[SCAN] KNa2As (space group Fm-3m): V/N = 24.5 Å^3/atom
[r2SCAN meta-GGA] YAgPb2S4 (space group P2/m): V/N = 24.0 Å^3/atom
[r2SCAN meta-GGA] ordered Cd0.5Zn0.5SnAs2 (space group I-4), P = 4.5 GPa: V/N = 25.1 Å^3/atom
[OFR2] ZnSnAs2 (space group R3m): V/N = 24.8 Å^3/atom; vs measured: ZnSnAs2 (I-42d): volume 25.04 Å³/atom (diffraction)
[r2SCAN meta-GGA] NbSi5Mo2Ru4 (space group I4/mmm): V/N = 13.4 Å^3/atom
[HSE06 hybrid DFT] ordered In0.5Ga0.5Sb (space group I-42d): V/N = 31.9 Å^3/atom
[r2SCAN meta-GGA] Cs2NaTaTe3Se (space group Cm): V/N = 41.1 Å^3/atom
[DFT-LDA] Pb5C2Ge3 (space group Cm): V/N = 23.8 Å^3/atom
[r2SCAN meta-GGA] PtGeSTe (space group C2/m): V/N = 21.6 Å^3/atom
[HSE06+D3(BJ)] ordered SiSbTe0.5Se2.5 (space group P1): V/N = 25.7 Å^3/atom
[MACE-MPA-0 (machine-learned potential)] BaZnGe (space group P63/mmc): V/N = 28.5 Å^3/atom; vs measured: volume 27.68 Å³/atom (diffraction)
[M06-SX] chalcopyrite ZnSnN2 (space group I-42d), -0.5% biaxial strain in the (001) plane: V/N = 13.3 Å^3/atom
[GGA-PBEsol] NbRuAs (space group F-43m): V/N = 17.1 Å^3/atom
[DFT-LDA] half-Heusler TiPtGe (space group F-43m), -1% uniaxial strain along [001]: V/N = 17.0 Å^3/atom
[r2SCAN meta-GGA] α-KBH4 (space group F-43m): V/N = 12.0 Å^3/atom; vs measured: KBH4 (P42/nmc): volume 12.01 Å³/atom (diffraction)
[BEEF-vdW] Cd4Co (space group I4/m): V/N = 20.3 Å^3/atom
[PET-MAD-S 1.6 (machine-learned potential)] GaAuBi2 (space group R3m), P = 6 GPa: V/N = 28.8 Å^3/atom
[HSE12] ε-TiO: V/N = 10.0 Å^3/atom; vs measured: TiO (Fm-3m): volume 9.11 Å³/atom (diffraction)
[PET-OMat-S (machine-learned potential)] TiIrCoGe (space group I-4m2), -1% [001] uniaxial strain: V/N = 13.6 Å^3/atom
[PET-OMat-S (machine-learned potential)] BAl2PAs2 (space group Immm): V/N = 16.1 Å^3/atom
[MACE-MPA-0 (machine-learned potential)] Mn3Pb (space group P63/mmc): V/N = 15.1 Å^3/atom
[r2SCAN meta-GGA] HfAlB4 (space group P6/mmm), (2+2) SL: V/N = 9.2 Å^3/atom
[r²SCAN+rVV10] MgZnPbSnS4 (space group P2/m): V/N = 20.9 Å^3/atom
[r2SCAN meta-GGA] Ta4WRu3 (space group I4/mmm): V/N = 16.0 Å^3/atom
[HSE06 hybrid DFT] LiY2RuO6 (space group P21/c) (remark: not the ground state): V/N = 11.2 Å^3/atom
[PET-OMAD-S (machine-learned potential)] Li3YSc2S3Te3 (space group P31m), -1.6% biaxial strain in the (10-10) plane: V/N = 23.6 Å^3/atom
[SCAN+rVV10] InB3As4 (space group R3m), P = 10 GPa: V/N = 15.1 Å^3/atom
[HSE06 hybrid DFT] L10 NiPd: V/N = 13.5 Å^3/atom
[r²SCAN+rVV10] RhCo2Al3 (space group P4/mmm): V/N = 11.9 Å^3/atom
[HSE06+D3(BJ)] TiNbSe4 (space group P2/m), +1% (001) biaxial strain: V/N = 20.3 Å^3/atom
[GGA-PBEsol] Sr4ZrPb3O12 (space group P-1), +0.8% (010) biaxial strain: V/N = 14.5 Å^3/atom
[PET-OMAD-S (machine-learned potential)] Ag3Cu (space group Pm-3m): V/N = 15.4 Å^3/atom